1. ordered W0.5Mo0.5 (space group No. 38): PET-OMat-S (machine-learned potential) cell volume per atom 16.0 Å³ per atom
2. SnGeSi (space group No. 8), biaxially strained by +1.6% in the (100) plane: optB88-vdW cell volume per atom 27.4 Å³ per atom
3. ScGa3O6 (space group No. 164): MACE-MPA-0 (machine-learned potential) cell volume per atom 11.0 Å³ per atom
4. V3Ni3Sb4 (space group No. 82): DFT-PBE cell volume per atom 17.3 Å³ per atom
5. AlAgTe2 (space group No. 113): DFT (LDA) cell volume per atom 24.6 Å³ per atom [expt.: AlAgTe2 (I-42d): volume = 29.31 Å³/atom (diffraction)]
6. cubic YSn3, uniaxial strain ∥ [111]: -1.2%: optB88-vdW cell volume per atom 27.3 Å³ per atom
7. MgZn4S3Se2 (space group R3m), +2.4% uniaxial strain along [1-100]: PET-MAD-S 1.6 (machine-learned potential) cell volume per atom 21.7 Å³ per atom
8. ordered W0.5Mo1.5N (space group No. 12): PET-OMat-S (machine-learned potential) cell volume per atom 12.3 Å³ per atom
9. cubic ZrO2: DFT-PBE cell volume per atom 11.2 Å³ per atom [expt.: volume = 11.34 Å³/atom (diffraction)]
10. Ge3N2P2 (space group Pm), -2% biaxial strain in the (001) plane: DFT-PBE cell volume per atom 16.2 Å³ per atom
11. ordered GaTe0.25Se0.75 (space group No. 156): PBE+D3(BJ) cell volume per atom 25.9 Å³ per atom
12. cubic perovskite CsGeI3: PBE+D3 cell volume per atom 43.5 Å³ per atom [expt.: CsGeI3 (R3m): volume = 42.79 Å³/atom (293 K, diffraction)]